Calculated properties

## In2AlBi3 (space group Cm)
PBEsol results
lowest zone-center optical phonon frequency (negative if imaginary): 19.91 1/cm

## YPt2Al (space group R-3m)
PBEsol results
stiffness matrix element C13: 85.00 GPa
stiffness matrix element C33: 123.1 GPa
stiffness matrix element C44: 41.25 GPa
ħω_p (directional average): 5.987 eV
free-carrier plasma energy in the ab plane: 6.588 eV
c-axis unscreened plasma energy: 4.552 eV

## Mg2H2O3 (space group P-3m1)
vdW-DF-cx results
mean atomic volume: 8.7 Å³/atom

## CHgN2 (space group No. 166)
vdW-DF2 results
average electron effective mass: 0.42 m_0

## HfSnO4 (space group Cmmm)
SCAN results
calculated E_gap: 2.96 eV

## C2F6S (space group No. 11), external pressure of 3 GPa
PET-MAD-S 1.6+D3(BJ) (machine-learned potential) results
mean atomic volume: 11.6 Å³/atom

## NiO3Zr (space group No. 148)
rigid-ion Morse (force field) results
remark: without LO-TO splitting
highest Γ-point phonon frequency: 789 1/cm

## orthorhombic MgSiN2 (space group Pna21)
r²SCAN results
cell length a: 5.272 Å
unit-cell parameter b: 6.453 Å
c-axis length: 4.985 Å
volumetric mass density: 3.149 g/cm^3
mean nearest-neighbor separation: 1.822 Å
smallest first-neighbour distance of magnesium: 2.065 Å
measured: a = 5.272, b = 6.473, c = 4.986 Å (300 K, time-of-flight neutron powder diffraction, on the paper's own axes), density 3.12 g/cm³ (X-ray density, X-ray powder diffraction)

## Ca2O6Os (space group No. 147)
HSE06 results
average electron effective mass: 1.02 m_0

## AuMnO2 (space group C2/m)
SCAN results
remark: not the ground state
magnetic moment: 1.00 μB per atom

## Br4Cl2RbScZn (space group No. 5)
r²SCAN results
highest Γ-point phonon frequency of the simulation cell: 296.4 1/cm
excess enthalpy over a mechanical mixture of P312 RbScZnBr6 and P312 RbScZnCl6: -0.364 meV per atom

## FPdSe2 (space group No. 20), under uniaxial strain of +2% in the [100] direction
MACE-MPA-0 (machine-learned potential) results
mean atomic volume: 20.2 Å³/atom